Computed values

Crystal & Symmetry & Case & Theory & Theoretical minimum direct band gap [eV] & measured \\
\hline
monoclinic Au$_{2}$BiSbS$_{4}$ & Cc, no. 9 & uniaxial [001] strain of +1% & DFT (PBE) & 1.585 & - \\
tetragonal ordered CeSn$_{0.5}$Si$_{0.5}$O$_{4}$ & I$\bar{4}$m2, no. 119 & under biaxial strain of -1% in the (110) plane & DFT (PBE) & 1.419 & - \\
tetragonal ordered CsPbCl$_{1.5}$Br$_{1.5}$ & P$\bar{4}$m2, no. 115 & - & HSE03 & 2.194 & CsPbCl1.5Br1.5 (alloy, Pnma): band gap = 2.6 eV (diffuse reflectance) \\
trigonal In$_{4}$AlBP$_{6}$ & P3m1, no. 156 & - & r²SCAN0 & 0.972 & - \\
monoclinic Ge$_{2}$SiN$_{4}$ & Cc, no. 9 & under biaxial strain of +0.75% in the (001) plane & PBE0@PBE & 4.810 & - \\
monoclinic ZrO$_{2}$ & - & - & HSE06@PBE & 5.637 & smallest direct gap = 5.3 eV (monoclinic, electron energy loss spectroscopy) \\
tetragonal Sr$_{2}$HfPbO$_{6}$ & P4/mmm, no. 123 & - & HSE06@PBE & 2.790 & - \\
W4S7Se & P3m1 & - & HSE06@PBE & 1.902 & - \\
Bi2Se2Te & - & sheet & HSE06@PBE & 1.966 & - \\
Ga2Al2P3As & Amm2 & -2.4% uniaxial strain along [010] & HSE06@PBE & 1.993 & - \\
tetragonal LiBeAs & P4/nmm, no. 129 & under biaxial strain of +2.25% in the (110) plane & HSE06@PBE & 1.949 & - \\
rhombohedral GaP & R$\bar{3}$m, no. 166 & - & DFT (r2SCAN) & 1.574 & GaP (phase not stated): smallest direct gap = 2.76 eV (first direct optical transition) \\
tetragonal TlScF$_{4}$ & P4/mmm, no. 123 & - & GW (G₀W₀@LDA) & 7.357 & - \\
wurtzite BeTe & - & under biaxial strain of -3.6% in the (0001) plane & HSE06@PBE & 3.541 & unstrained BeTe (zinc blende, F-43m): smallest direct gap = 4.1 eV (300 K, optical reflection) \\
trigonal AlIn$_{2}$N$_{3}$ & P$\bar{3}$m1, no. 164 & in the AlSc$_{2}$N$_{3}$ lattice & DFT (PBE) & 1.767 & - \\
cubic diamond (C) & - & - & PBE+D4 & 5.616 & smallest direct gap = 7.3 eV (diamond) \\
trigonal ordered Hg$_{0.5}$Zn$_{0.5}$Se & P3m1, no. 156 & at 1.5 GPa & r²SCAN0 & 1.241 & - \\
orthorhombic PbO & - & initial space group: Pbcm & DFT (LDA) & 2.129 & PbO (P4/nmm): smallest direct gap = 2.84 eV (300 K, optical absorption) \\
cubic ordered Sr$_{0.5}$Ca$_{0.5}$TiO$_{3}$ & Fm$\bar{3}$m, no. 225 & - & DFT (PBE) & 1.869 & - \\
monoclinic ordered Mg$_{0.25}$Zn$_{0.75}$O & Cm, no. 8 & uniaxial [001] strain of +1% & DFT (PBEsol) & 1.214 & Mg0.25Zn0.75O (alloy, P63mc): band gap = 3.83 eV (film, optical absorption) \\
tetragonal Sr$_{2}$PbTiO$_{6}$ & P4mm, no. 99 & - & hybrid DFT (HSE06) & 2.492 & - \\
ordered Hf$_{0.5}$Ti$_{0.5}$S$_{3}$ & - & two-dimensional (2D) nanosheet, biaxially strained in plane by +1% & DFT (PBEsol) & 0.560 & - \\
hexagonal ordered AlSe$_{0.5}$S$_{0.5}$ & P$\bar{6}$m2, no. 187 & under biaxial strain of -2.25% in the (0001) plane & hybrid DFT (HSE06) & 3.076 & - \\
h-ScN & P6$_{3}$/mmc, no. 194 & - & DFT (LDA) & 1.043 & ScN (rock-salt, Fm-3m): smallest direct gap = 2.1 eV \\
rhombohedral CaSrNF & R3m, no. 160 & under biaxial strain of -0.5% in the (0001) plane & HSE06@PBE & 2.986 & - \\
monoclinic TaIrO$_{4}$ & P2$_{1}$/c, no. 14 & in the TaNbO$_{4}$ lattice & LAK & 1.096 & - \\
cristobalite-type AlPO$_{4}$ & I$\bar{4}$, no. 82 & - & HSE06@PBE & 7.462 & - \\
PdSeO3 & - & sheet, +1.5% biaxial strain in its plane & DFT (LDA) & 1.424 & - \\
4H-SiC & P6$_{3}$mc, no. 186 & - & PBE+D3 & 3.522 & SiC (3C, F-43m): smallest direct gap = 6.0 eV (298 K) \\
Li2TaNbO6 & R-3 & +1% uniaxial strain along [11-20] & HSE06@PBE & 4.898 & - \\
monoclinic LaY$_{3}$O$_{6}$ & Pm, no. 6 & - & DFT (r2SCAN) & 4.504 & - \\
orthorhombic ordered Al$_{2}$Ge$_{0.5}$Si$_{0.5}$S$_{5}$ & Pmn2$_{1}$, no. 31 & biaxially strained by +1.6% in the (001) plane, cell otherwise fixed & HSE06@PBE & 2.956 & - \\